Computed values

| compound | space group | case | method | remark | ω_max(Γ) [cm-1] | experimental value |
|---|---|---|---|---|---|---|
| HfTa2Ge2Si4 | C222 | - | DFT-PBEsol | without LO-TO splitting | 394 | - |
| HfTaIn4 | P4/mmm | - | DFT (r2SCAN) | without LO-TO splitting | 168 | - |
| Al₃BaZn | I4mm | - | hybrid DFT (HSE06) | without LO-TO splitting | 302 | - |
| PdRuTi₄ | P4/mmm | - | hybrid DFT (HSE06) | without LO-TO splitting | 356 | - |
| Ca₂OSc₆ | Fm3̄m | - | DFT (r2SCAN) | without LO-TO splitting | 283 | - |
| Be2SnSiAs4 | I-4 | - | DFT-PBEsol | without LO-TO splitting | 563 | - |
| Mg3N2 | P63/mmc | -1.5% biaxial strain in the (0001) plane | DFT (r2SCAN) | without LO-TO splitting | 684 | - |
| AlAsGa₃Sb₃ | Cm | on the lattice of Ga3AlPSb3 | MACE-MPA-0 (machine-learned potential) | without LO-TO splitting | 318 | - |
| Cu₄ScY | C2/m | - | hybrid DFT (HSE06) | without LO-TO splitting | 253 | - |
| ordered Cs₀.₅K₀.₅Br | R3̄m | - | HSE12 | without LO-TO splitting | 112 | - |
| Cu₂S₃Si | Cmc2₁ | +2.25% biaxial strain in the (010) plane | DFT-PBEsol | without LO-TO splitting | 525 | - |
| GaIrRuV | F4̄3m | at 1.5 GPa | hybrid DFT (HSE06) | without LO-TO splitting | 240 | - |
| AgHf₂NZr | P4/mmm | - | hybrid DFT (HSE06) | without LO-TO splitting | 589 | - |
| Al₂BGa₂P₅ | R3m | +0.5% biaxial strain in the (10-10) plane | DFT-PBEsol | without LO-TO splitting | 698 | - |
| Be3Hg2ZnS6 | P3m1 | -2.4% biaxial strain in the (0001) plane | DFT (r2SCAN) | without LO-TO splitting | 655 | - |
| wurtzite mercury selenide | P6₃mc | - | DFT-PBEsol | without LO-TO splitting | 176 | HgSe (F-43m): highest zone-centre phonon = 133 cm⁻¹ (90 K, Raman scattering) |
| N₂SSbTi₄ | P6̄m2 | - | DFT-PBEsol | without LO-TO splitting | 585 | - |
| 3R-molybdenum disulfide | - | - | rev-vdW-DF2 | without LO-TO splitting | 457 | MoS2 (P63/mmc): highest zone-centre phonon = 470 cm⁻¹ (300 K, infrared reflectivity) |
| wurtzite cadmium sulfide | - | -2% uniaxial strain along [0001] | DFT-PBEsol | without LO-TO splitting | 298 | CdS (F-43m): highest zone-centre phonon = 246 cm⁻¹ (film, 4.1 nm, 100 K, in situ resonant Raman) |
| rocksaline MgMoN₂ | - | +1.6% biaxial strain in the (11-20) plane | DFT-PBEsol | without LO-TO splitting | 757 | - |
| ordered AlP₀.₅As₀.₅ | R3̄m | +0.8% biaxial strain in the (0001) plane | DFT-PBEsol | without LO-TO splitting | 345 | - |
| Mn₅Pd | P4/mmm | - | DFT-PBEsol | doubtful; without LO-TO splitting | 280 | - |
| GeMn₂ | P6₃/mmc | - | HSE12 | doubtful; without LO-TO splitting | 214 | - |
| Mg₃Nb₂ | R3̄m | - | DFT (r2SCAN) | without LO-TO splitting | 268 | - |
| AgAuCs₂S₄Ti | C222 | at 1.5 GPa | DFT (r2SCAN) | without LO-TO splitting | 408 | - |
| Zr3S5Te | P3m1 | - | rVV10 | without LO-TO splitting | 323 | - |
| Ag₂Cl₆GeSn | R3 | - | DFT-PBEsol | without LO-TO splitting | 265 | - |
| iron(III) niobate | Pnc2 | on the lattice of ScNbO4 | Hartree-Fock | without LO-TO splitting | 881 | unstrained FeNbO4 (monoclinic, ordered wolframite type, P2/c): highest zone-centre phonon = 818 cm⁻¹ (powder, Raman) |
| MgSn₂ | R3̄m | - | DFT (r2SCAN) | without LO-TO splitting | 219 | - |
| Al₂Hg₂Sr | I4/mmm | - | DFT (r2SCAN) | without LO-TO splitting | 227 | - |
| AlCaPdSi₂ | I4̄m2 | +2.4% biaxial strain in the (100) plane | hybrid DFT (HSE06) | without LO-TO splitting | 404 | - |
| Al₄As₂BiN | I4̄ | - | PET-OMAD-S (machine-learned potential) | without LO-TO splitting | 540 | - |